At the optB88-vdW level, γ-CuTi [P4/nmm] (biaxial ε$_{∥}$ = +1.5%, (110) plane) shows a density of states within about 0.2 eV of the Fermi level of 0.627 states/eV per atom, a mean Fermi velocity of 3.804 10⁵ m/s, an energy relative to the unstrained cell of 4.471 meV/atom and a mean in-plane stress, positive in tension of 3.425 GPa. At the r2SCAN+rVV10 level, orthorhombic TiCaO$_{3}$ shows a volume of 11.1 Å³ per atom. Experimentally, it has a volume of 11.17 Å³/atom (298 K, diffraction). At the DFT-PBEsol level, Nb$_{2}$Ba$_{2}$O$_{7}$ [C2/m] (under an applied pressure of 12 GPa) shows a lowest optical phonon at the zone centre (negative if imaginary) of 36.19 cm⁻¹. At the EAM (force field) level, Al$_{4}$AuMg [C2/m] shows a volume of 17.5 Å³ per atom. According to DFT-r2SCAN, 4H(a)-TaSe$_{2}$ has a computed band gap of 0.00 eV. Experimentally, TaSe2 (phase not stated) has a band gap of 0 eV (a metal, no gap). At the DFT (LDA) level, Ac$_{4}$AsPH$_{4}$Br$_{2}$ [C2/m] (remark: doubtful) shows a hole mass (harmonic mean over directions) of 0.359 m_e. At the DFT-r2SCAN level, In2Ga2S5Se [C2] (-4.5% uniaxial strain along [100]) (remark: without LO-TO splitting) shows a highest zone-center phonon frequency of 368 cm⁻¹. According to TM, Ga$_{2}$Hf [Cmcm] has a density of states within about 0.2 eV of the Fermi level of 0.508 states/eV per atom. According to DFT (LDA), NbSrNO$_{2}$ [P4mm] has a formation energy of -2.64 eV per atom. According to DFT-PBEsol, PtMgSi [F-43m] has a bulk modulus of 122 GPa. At the DFT-PBEsol level, Eu2Fe4AsP3 [Amm2] (on the lattice of Eu2Pd4AsP3) shows a mean distance to the nearest neighbour of 2.469 Å and a mean distance from the Fe site to its 4 nearest neighbours of 2.312 Å. According to DFT-r2SCAN, MgSO$_{4}$ [I-4] has a lowest optical phonon at the zone centre (negative if imaginary) of 87.63 cm⁻¹.